## MgO4Sn3, freestanding sheet
HSE results
calculated widest gap near the Fermi level: 3.133 eV
calculated gap between filled and empty levels: 3.133 eV

## tetradymite-type Bi2SeTe2, O dopant on a Se site, substituted fraction x = 1/7
TM results
calculated widest gap near the Fermi level: 0.367 eV
calculated gap between filled and empty levels: 0.367 eV
lab value: undoped Bi2SeTe2 (kawazulite, rhombohedral tetradymite-type, R-3m): band gap = 0.3 eV (single crystal, 295 K, infrared reflectance with Kramers-Kronig analysis)

## SiN2 (space group Pa-3), V substituting for Si, 1 in 16
HSE results
remark: doubtful
calculated widest gap near the Fermi level: 2.285 eV

## Cs2GeSe3 (space group C2/m)
HSE results
calculated widest gap near the Fermi level: 2.690 eV
calculated gap between filled and empty levels: 2.690 eV

## H2CdO2 (space group Cm), Ag substituting for Cd, 1 in 6
PBE0 results
remark: doubtful
calculated widest gap near the Fermi level: 2.956 eV
lab value: H2CdO2 (P-3m1): band gap = 4.45 eV (nanostructure, 40 nm, optical absorption)

## monoclinic AlIn4N5 (space group #8), neutral In vacancy defect (site 2 of 4), 30-atom supercell
HSE results
calculated widest gap near the Fermi level: 0.553 eV
calculated gap between filled and empty levels: 0.350 eV
net spin moment of the cell: 3 μB
largest spin moment on one atom: 0.717 μB

## HgZn2Te3 (space group C2)
GGA-PBEsol results
calculated widest gap near the Fermi level: 0.354 eV
calculated gap between filled and empty levels: 0.354 eV

## KVS2O8 (space group C2/m), neutral H interstitial, 36-atom cell
r2SCAN+rVV10 results
remark: doubtful
calculated widest gap near the Fermi level: 1.934 eV

## rhombohedral Al3Ga3InP7 (space group #160)
r2SCAN+rVV10 results
calculated widest gap near the Fermi level: 1.430 eV
calculated gap between filled and empty levels: 1.430 eV

## hexagonal MgMoN2 (space group #194)
optPBE-vdW results
calculated widest gap near the Fermi level: 0.775 eV
calculated gap between filled and empty levels: 0.775 eV

## tetragonal BeCu2SiTe4 (space group #121), Mn dopant on a Cu site, substituted fraction x = 1/8
HSE results
remark: doubtful: the moment doesn't fit the electron count, so bands are partly filled on this k-mesh
calculated widest gap near the Fermi level: 0.583 eV
calculated gap between filled and empty levels: 0.000 eV
net spin moment of the cell: 4.5 μB
largest spin moment on one atom: 4.537 μB

## B4P2AsSb (space group Pmm2)
r²SCAN results
calculated widest gap near the Fermi level: 0.808 eV
calculated gap between filled and empty levels: 0.808 eV

## NaPbIrH6 (space group F-43m)
AM05 results
calculated widest gap near the Fermi level: 1.943 eV
calculated gap between filled and empty levels: 1.943 eV

## Ga7AlP8 (space group Pm)
DD-r2SCANH results
calculated widest gap near the Fermi level: 2.322 eV
calculated gap between filled and empty levels: 2.322 eV

## trigonal Ag2HO4P (space group #151), Li dopant on an Ag site (5-fold site), substituted fraction x = 1/6
r²SCAN results
calculated widest gap near the Fermi level: 1.893 eV
calculated gap between filled and empty levels: 1.893 eV

## enargite-type Cu3PSe4, Ga dopant on a Cu site (site 1 of 2), substituted fraction x = 1/12
PBE0 results
calculated widest gap near the Fermi level: 0.734 eV
calculated gap between filled and empty levels: 0.734 eV
lab value: undoped Cu3PSe4 (Pmn21): band gap = 1.35 eV (optical band gap)

## Mg2Zn3S5 (space group Imm2), Se substituting for S (next to 3 Mg and 1 Zn), 1 in 15
r2SCAN0 results
calculated widest gap near the Fermi level: 4.646 eV
calculated gap between filled and empty levels: 4.646 eV

## orthorhombic AlAs3Ga2 (space group #20), Zn dopant on a Ga site (site 1 of 2), substituted fraction x = 1/8
mTASK results
calculated widest gap near the Fermi level: 2.122 eV
calculated gap between filled and empty levels: 0.000 eV

## RbMg4Bi3 (space group P4/mmm), Na substituting for Rb, 1 in 4
HSE results
calculated widest gap near the Fermi level: 0.799 eV
calculated gap between filled and empty levels: 0.799 eV

## triclinic Br2N3S2V (space group #2), neutral N vacancy defect (site 1 of 3), 32-atom supercell
HSE06+D3(BJ) results
remark: doubtful: the cells may be in different spin or electronic states, so their differences needn't come from the stated change
calculated widest gap near the Fermi level: 1.497 eV
calculated gap between filled and empty levels: 1.497 eV

## Sc4In3AlN8 (space group Pmm2), P substituting for N (site 3 of 6), 1 in 16
M05-2X results
calculated widest gap near the Fermi level: 3.808 eV
calculated gap between filled and empty levels: 3.808 eV

## monoclinic CdCu2S2Se2Sn (space group #5)
PBE0+SOC results
remark: doubtful
calculated widest gap near the Fermi level: 1.611 eV

## triclinic CoI10Y6 (space group #2)
r²SCAN results
calculated widest gap near the Fermi level: 0.426 eV
calculated gap between filled and empty levels: 0.408 eV

## monoclinic GeHf2O8Sn (space group #12)
GGA-PBEsol results
calculated widest gap near the Fermi level: 1.966 eV
calculated gap between filled and empty levels: 1.966 eV

## Br3LiSn, neutral Sn vacancy defect in a sheet, 20-atom supercell
r²SCAN results
calculated widest gap near the Fermi level: 1.656 eV
calculated gap between filled and empty levels: 1.159 eV

## rhombohedral AuGaS2 (space group #166), N dopant on a S site, substituted fraction x = 1/14
r2SCAN+rVV10 results
calculated widest gap near the Fermi level: 0.946 eV
calculated gap between filled and empty levels: 0.000 eV

## orthorhombic AsCu3S4 (space group #31)
r2SCANh+SOC results
remark: doubtful
calculated widest gap near the Fermi level: 0.970 eV
lab value: band gap = 1.24 eV

## hafnon (HfO4Si), Zn dopant on a Si site, substituted fraction x = 1/8
rMS-RPBEl results
calculated widest gap near the Fermi level: 5.271 eV
calculated gap between filled and empty levels: 0.120 eV
lab value: undoped HfO4Si (amorphous): band gap = 6.0 eV

## Na2CdGe2S6 (space group Cc)
r2SCAN+D3(BJ) results
calculated widest gap near the Fermi level: 2.800 eV
calculated gap between filled and empty levels: 2.800 eV

## rhombohedral AuO2Y (space group #166), neutral Au vacancy defect, 28-atom supercell
HSE results
calculated widest gap near the Fermi level: 3.808 eV
calculated gap between filled and empty levels: 0.000 eV
net spin moment of the cell: 1 μB
largest spin moment on one atom: 0.138 μB

## monoclinic Ba8PS15Te4 (space group #8)
HSE results
calculated widest gap near the Fermi level: 0.889 eV
calculated gap between filled and empty levels: 0.889 eV
largest spin moment on one atom: 0.357 μB

## Al7P2As5 (space group Cm), neutral As vacancy (site 4 of 5), 42-atom cell
GGA-PBEsol results
calculated widest gap near the Fermi level: 0.782 eV
calculated gap between filled and empty levels: 0.000 eV